Q: What does r2SCAN give for Ba2Ag4GaSn3 (space group P-4m2)?
A: The cell volume per atom is 26.1 Å³/atom.

Q: What does r2SCAN give for Hf3Ru3GeSi2 (space group P-62m)?
A: The cell volume per atom is 15.8 Å³/atom.

Q: What does r2SCAN give for In2Ga4Bi (space group P2/m)?
A: The cell volume per atom is 23.2 Å³/atom.

Task: estimate the r2SCAN+U+rVV10 result for KTiBr4 (space group P-1).
Answer: cell volume per atom 31.3 Å³/atom

Q: What does r2SCAN+rVV10 give for β-germanium(IV) bromide?
A: The cell volume per atom is 33.4 Å³/atom.
As measured, GeBr4 (P21/c) has a volume of 34.68 Å³/atom (93 K, diffraction).

Task: estimate the r2SCAN+rVV10 result for TlNdBr4 (space group C2/c).
Answer: cell volume per atom 38.7 Å³/atom

Q: What does r2SCAN give for Sc6PdCu5 (space group Cmmm)?
A: The cell volume per atom is 17.1 Å³/atom.

Task: estimate the r2SCAN+U+rVV10 result for Na2BaMnCl8 (space group P2/m).
Answer: cell volume per atom 24.9 Å³/atom

Q: What does r2SCAN give for Nd2RhSi3 (space group P6/mmm)?
A: The cell volume per atom is 20.7 Å³/atom.

Q: What does r2SCAN give for SrY3Al8 (space group P3m1)?
A: The cell volume per atom is 21.0 Å³/atom.

Q: What does r2SCAN give for Mg3Ni2In (space group Fd-3m)?
A: The cell volume per atom is 17.0 Å³/atom.

Task: estimate the r2SCAN result for Mg4Ag3Ge (space group R-3m).
Answer: cell volume per atom 18.2 Å³/atom

Task: estimate the r2SCAN result for Rb4K3F8 (space group C2/m).
Answer: cell volume per atom 22.5 Å³/atom

Task: estimate the r2SCAN+rVV10 result for Y2AcIn3Te6 (space group C2/m).
Answer: cell volume per atom 35.2 Å³/atom

Q: What does r2SCAN give for Sc4Co (space group I4_1/amd)?
A: The cell volume per atom is 22.1 Å³/atom.

Task: estimate the r2SCAN result for MoFe6Al5 (space group Immm).
Answer: cell volume per atom 12.7 Å³/atom

Q: What does r2SCAN+rVV10 give for Sr2Sn(OH)8 (space group P21/c)?
A: The cell volume per atom is 10.0 Å³/atom.
In experiments on it, the volume is 9.86 Å³/atom (diffraction).

Q: What does r2SCAN+rVV10 give for Hg3HfTe2F6 (space group P-3m1)?
A: The cell volume per atom is 21.3 Å³/atom.

Q: What does r2SCAN give for LaYBiO2 (space group I4mm)?
A: The cell volume per atom is 21.9 Å³/atom.

Q: What does r2SCAN give for Hf5NbIn2 (space group I4/mmm)?
A: The cell volume per atom is 21.6 Å³/atom.

Q: What does r2SCAN+rVV10 give for C18H14Cl2N2Pd (space group C2/c)?
A: The cell volume per atom is 10.4 Å³/atom.

Q: What does r2SCAN+rVV10 give for Ag4BrCl2F (space group Pmn2_1)?
A: The cell volume per atom is 21.0 Å³/atom.

Task: estimate the r2SCAN result for PtSnSb (space group P2/m).
Answer: cell volume per atom 23.7 Å³/atom

Task: estimate the r2SCAN+rVV10 result for AcInBi2 (space group P4/mmm).
Answer: cell volume per atom 31.5 Å³/atom

Task: estimate the r2SCAN result for PbBi6O4(PO4)4 (space group P-1).
Answer: cell volume per atom 13.8 Å³/atom
Measurements on PbBi6O4(PO4)4 (P-1) find a volume of 13.73 Å³/atom (diffraction).

Q: What does r2SCAN give for Y6Ru2Al (space group Immm)?
A: The cell volume per atom is 25.6 Å³/atom.

Task: estimate the r2SCAN result for Zr2NiPtSn2 (space group Pm).
Answer: cell volume per atom 20.4 Å³/atom

Q: What does r2SCAN give for V3Fe (space group Pm-3n)?
A: The cell volume per atom is 12.5 Å³/atom.

Q: What does r2SCAN+U give for NiFeF4 (space group Pnc2)?
A: The cell volume per atom is 11.6 Å³/atom.

Task: estimate the r2SCAN result for Au4Zn3 (space group R-3).
Answer: cell volume per atom 16.0 Å³/atom

Task: estimate the r2SCAN result for xenotime-type lanthanum orthophosphate.
Answer: cell volume per atom 13.8 Å³/atom
When LaPO4 (P21/c) is measured, the volume is 12.74 Å³/atom (diffraction).

Task: estimate the r2SCAN result for TiNbPdAu (space group P4mm).
Answer: cell volume per atom 16.6 Å³/atom